Crystal & Symmetry & System & Theory & V/N [Å³ per atom] & expt. \\
\hline
monoclinic MgSbSe2I & #12 & - & hybrid DFT (HSE06) & 28.1 & - \\
monoclinic Cs2Te5 & #12 & - & PET-MAD-S 1.6 (machine-learned potential) & 43.1 & - \\
L12 trinickel aluminide & - & - & hybrid DFT (HSE06) & 11.1 & - \\
trigonal Ga4TeSe2S & #156 & - & rev-vdW-DF2 & 25.6 & - \\
SiSn & F-43m & +0.75% biaxial strain in the (111) plane & hybrid DFT (HSE06) & 27.4 & - \\
cubic BaSrAgSb & #216 & - & DFT (LDA) & 30.8 & - \\
orthorhombic LiAgAl2Sn2Se8 & #44 & - & DFT (r2SCAN) & 23.6 & - \\
hexagonal NaYbSe2 & #194 & - & DFT-PBEsol & 24.5 & NaYbSe2 (R-3m): volume = 24.67 Å³/atom (298 K, diffraction) \\
cubic tin dioxide & #227 & -3.6% uniaxial deformation along [110] & DFT (r2SCAN) & 14.6 & unstrained SnO2 (P42/mnm): volume = 11.91 Å³/atom (diffraction) \\
rhombohedral ZnGa2AsPO7 & #146 & - & hybrid DFT (HSE06) & 13.6 & - \\
monoclinic indium oxide & #12 & under biaxial strain of +3% in the (001) plane & DFT (r2SCAN) & 12.7 & unstrained In2O3 (R-3c): volume = 12.61 Å³/atom (diffraction) \\
cubic YGaO3 & #221 & - & BEEF-vdW & 11.4 & - \\